VCsS2 [C2/c, #15], -1% uniaxial strain along [010] by PBEsol -> density of states within about 0.2 eV of the Fermi energy 0.577 states/eV per atom, degree of spin polarisation around E_F -48.63 %, highest spin magnetic moment among all atomic sites 0.334 μB, elastic strain energy 0.176 meV atom⁻¹, uniaxial stress (+ tensile, − compressive) -0.191 GPa
IrTaGe [F-43m, #216] by PET-MAD-S 1.6 (machine-learned potential) -> V/N 18.0 Å3/atom
Mo2CuRh [P4/mmm], on the lattice of Mo2IrRh by MS2 -> density of states within about 0.2 eV of the Fermi energy 0.996 states/eV per atom, mean Fermi velocity ⟨v_F⟩ 3.501 10⁵ m/s
Mg4HgSTe4 [R3m, #160] by HSEsol -> V/N 30.9 Å3/atom
AlCu2Ir [I4/mmm, #139], on the lattice of NiCu2Al by HSE06 -> theoretical electronic band gap 0.00 eV
potassium aluminate [P63/mmc, #194] by PBEsol -> static dielectric constant ε_0 9.6
Ni2PdHfGe2 [P4mm, #99], +1% biaxial strain in the (001) plane by r2SCAN -> phonon-limited basal-plane resistivity at 300 K 57.26 μΩ cm, phonon-limited resistivity along the c axis at 300 K 104.1 μΩ cm, e-ph coupling constant 0.898, electron mean free path at 300 K 1.951 nm
ordered In0.5Ga0.5N [R3m, #160], +2% biaxial strain in the (0001) plane by HSE06 -> theoretical electronic band gap 1.18 eV [observed: In0.5Ga0.5N (alloy, wurtzite, P63mc): band gap 1.75 eV (film, 295 K, optical absorption)]
Nb3Rb2KO9 [P3m1, #156] by r2SCAN -> highest phonon frequency at q = 0 for the cell used in the calculation 864.0 1/cm, energy relative to the composition-weighted average of KNbO3 and RbNbO3 in their R3m forms 2.388 meV atom⁻¹
ordered Sr0.5Ca0.5O2 [C2, #5], +3% biaxial strain in the (001) plane by PET-OMat-S (machine-learned potential) (remark: without LO-TO splitting) -> highest phonon wavenumber at q = 0 (without LO–TO splitting) 817 1/cm
Si3GeC6 [Cm], -1.5% biaxial strain in the (100) plane by OFR2 -> theoretical minimum vertical band gap 1.148 eV
Ge3Sn [C2/m] by PET-OMAD-S (machine-learned potential) -> E_f 0.03 eV/atom
CuIn [P63/mmc, #194], at 5 GPa by PET-MAD-S 1.6 (machine-learned potential) (remark: without LO-TO splitting) -> highest phonon wavenumber at q = 0 (without LO–TO splitting) 264 1/cm
RbCN [Pmmn, #59] by HSE06 -> calculated density 2.297 g/cm³, avg. NN distance r_NN 1.790 Å, unit-cell edge length a 4.509 Å, unit cell dimension b 6.506 Å, lattice constant c 5.494 Å, average nearest-neighbor distance at the 8-coordinate Rb site 3.216 Å [observed: RbCN (cubic, Fm-3m): density 2.32 g/cm³]
Cd2GeSiSb4 [I-4, #82] by PET-MAD-S 1.6 (machine-learned potential) (remark: without LO-TO splitting) -> highest phonon wavenumber at q = 0 (without LO–TO splitting) 326 1/cm
AlGa3N3As [Pm, #6] by r2SCAN -> average distance between Ga and its 2 nearest neighbours 1.999 Å